Formula & Symmetry & Case & Theory & Remark & Result & measured \\
\hline
ordered In$_{0.2}$Al$_{0.8}$Sb & I-4m2 & - & DFT-PBEsol & - & lowest Γ-point phonon frequency excluding acoustic modes (imaginary reported as negative) 39.03 cm^-1 & - \\
CaPtP & P6$_3$/mmc & - & mBEEF & doubtful: it includes the strain energy of another functional's geometry & formation energy per atom -1.19 eV per atom & - \\
plutonium monotelluride & Fm-3m & (110) facet, 8.7 Å thick & DFT-PBEsol & - & DOS near E$_F$ (about ±0.2 eV) 4.361 states/eV per atom; spin polarisation near the Fermi level 95.82 %; largest atomic spin magnetic moment 5.382 μ_B & - \\
Pd$_8$SbTe$_2$ & - & film with its surfaces parallel to the (100) planes, film thickness ~7 Å, plane indexed on the ordered lattice & DFT-r2SCAN & - & computed electronic band gap 0.00 eV & - \\
Ru$_2$CoAl$_3$ & P-3m1 & (11-20) facet, 10.4 Å thick & MACE-MPA-0 (machine-learned potential) & - & γ$_{surf}$ 2.26 J/m² & - \\
LaAlSe2 & Pmc21 & - & DFT-HSE06 & - & unit-cell edge length a 4.140 Å; unit-cell edge length b 5.896 Å; c-axis lattice parameter 8.066 Å; density 5.463 g/cm3; average nearest-neighbor distance ⟨d$_{NN}$⟩ 2.633 Å; mean Al NN distance 2.443 Å & - \\
Pd$_3$Ni$_5$Ge$_4$ & Pm & - & optB88-vdW & - & DOS near E$_F$ (about ±0.4 eV) 0.489 states/eV per atom & - \\
RbPS$_3$ & Immm & - & DFT-HSE06 & - & computed electronic band gap 2.93 eV & - \\
ordered TaW$_{0.5}$Mo$_{0.5}$ & P4mm & (110) facet, 9.0 Å thick & DFT-r2SCAN & - & average nearest-neighbor distance ⟨d$_{NN}$⟩ 2.697 Å; separation of the film's two opposite outermost atomic planes 6.783 Å; separation of the closest pair of atoms 2.639 Å & - \\
Sn$_2$PtS$_6$ & C2/m & - & MACE-MPA-0+D3(BJ) (machine-learned potential) & - & atomic volume 21.0 Å3/atom & - \\
Ti$_5$Ni$_4$P$_4$ & P-1 & Pt atom occupying a Ni lattice site, 1 of 8 replaced & BLYP & doubtful: it includes the strain energy of another functional's geometry & substitution energy E$_{sub}$ 0.33 eV & - \\
Ca2Pd4InSb3 & P-4m2 & - & r2SCAN+SOC & - & DOS near E$_F$ (about ±0.4 eV) 0.466 states/eV per atom & - \\
SrLa$_2$O$_4$ & Fd-3m & Se atom occupying an O lattice site, 1 of 16 replaced & DFT-HSE06 & - & unit-cell edge length a 10.41 Å; ⟨d$_{NN}$⟩ (dopant site, 4-fold coordination) 2.933 Å; per-atom volume change ΔV/V$_0$ 3.193 % & - \\
hexagonal YH$_3$O$_3$ & P6$_3$/m & (0001) facet, 8.7 Å thick & SCAN & - & electron affinity χ 1.18 eV & - \\
Sr$_3$IrO$_6$ & P2$_1$/c & neutral vacancy on the O sublattice (site 1 of 3), 40-atom simulation cell, with respect to the elemental phases & DFT-r2SCAN & not the ground state & ΔE$_f$ 3.12 eV & - \\
KTaN$_2$ & I-42d & (110) facet, 4.1 Å thick & DFT-PBEsol & - & γ$_{surf}$ 1.72 J/m² & - \\
Rb2OsF6 & Fm-3m & (111) surface, 14.9 Å film & DFT-PBEsol & - & net magnetic moment μ 0.22 μB/atom & - \\
cadmium selenide & P4$_2$/mnm & (001) facet, 10.8 Å thick & DFT (LDA) & - & ionisation energy 5.81 eV & CdSe (P63mc): ionisation energy = 6.62 eV (photoemission) \\
mitrofanovite Pt$_3$Te$_4$ & R-3m & Co atom occupying a Pt lattice site (next to 3 Pt and 3 Te), 1 of 12 replaced & MACE-MPA-0 (machine-learned potential) & - & substitution energy E$_{sub}$ 1.12 eV & - \\
TaTi$_3$V$_4$Si$_4$ & I4mm & - & DFT-r2SCAN & - & formation energy per atom -0.71 eV per atom & - \\
ordered W$_2$MoZr$_{0.5}$Ti$_{0.5}$S$_8$ & Amm2 & - & DFT-HSE06 & - & computed electronic band gap 0.00 eV & - \\
tellurium & P2$_1$2$_1$2$_1$ & (010) facet, 12.7 Å thick & WC & - & electron affinity χ 4.31 eV & Te (P3121): electron affinity = 4.6 eV \\
BaReF$_6$ & R-3m & (11-20) facet, 11.2 Å thick & HISS & - & computed electronic band gap 4.72 eV & - \\
β-tungsten diphosphide & - & - & HSE12s & - & DOS near E$_F$ (about ±0.4 eV) 0.126 states/eV per atom & - \\
Au$_4$CuGa & Cmmm & - & PET-MAD-S 1.6 (machine-learned potential) & - & formation energy per atom -0.08 eV per atom & - \\
ordered ScSi$_{0.75}$Ge$_{0.25}$ & Cm & - & DFT-r2SCAN & - & average distance d$_{avg}$ from Si to the 2 nearest atoms 2.461 Å; average distance d$_{avg}$ from Ge to the 2 nearest atoms 2.507 Å & - \\
IrRhCoCu & P3m1 & Mn atom occupying a Co lattice site, 1 of 9 replaced & DFT-PBEsol & - & DOS near E$_F$ (about ±0.4 eV) 1.065 states/eV per atom; spin polarisation near the Fermi level 9.97 %; cell spin magnetic moment 22.4 μ_B; largest atomic spin magnetic moment 1.995 μ_B & - \\
SrAu$_2$Ga$_2$ & P4/nmm & neutral vacancy on the Ga sublattice (5-fold site), 30-atom simulation cell & DFT-r2SCAN & - & DOS near E$_F$ (about ±0.4 eV) 0.419 states/eV per atom & - \\
NiTcBr$_6$ & P-31m & neutral interstitial Br, 24-atom simulation cell, with respect to the elemental phases & r2SCAN+rVV10 & - & ΔE$_f$ 1.30 eV & - \\
MgVI$_4$ & - & neutral vacancy on the I sublattice (next to 2 Mg and 1 V) in a sheet, 36-atom simulation cell & DFT-r2SCAN & - & cell spin magnetic moment 19 μ_B; largest atomic spin magnetic moment 3.115 μ_B & - \\
ordered Ba$_{0.5}$Sr$_{0.5}$Rh$_3$Zn$_2$ & P6/mmm & - & LDA (VWN) & - & DOS near E$_F$ (about ±0.4 eV) 1.110 states/eV per atom & - \\
ScIr$_2$NiB & P4/mmm & neutral Ni antisite on the Sc site, 30-atom simulation cell & DFT-r2SCAN & - & mean radial displacement of the defect's first coordination shell (positive outward) -0.020 Å; maximum change in position of a host atom 0.105 Å & - \\